compound & space group & method & volume [Å³ per atom] & measured \\
\hline
Zn$_8$MgSc$_2$ & Immm & r²SCAN & 16.6 & - \\
MnPd6Cu & Fm-3m & r²SCAN & 14.5 & - \\
AuFr & Cmcm & r²SCAN & 41.5 & - \\
FeBaCl$_4$ & I4$_1$22 & r²SCAN+U+rVV10 & 32.0 & - \\
C10H6BrN3S & P-1 & r²SCAN+rVV10 & 11.7 & volume = 12.44 Å³/atom (293 K, diffraction) \\
Sn$_2$InMgSe$_5$ & Cmc2$_1$ & r²SCAN+rVV10 & 26.5 & - \\
In$_2$KF$_8$ & C2/m & r²SCAN & 13.0 & - \\
ZnCu$_3$K$_2$F$_{12}$ & R$\bar{3}$m & r²SCAN & 14.3 & - \\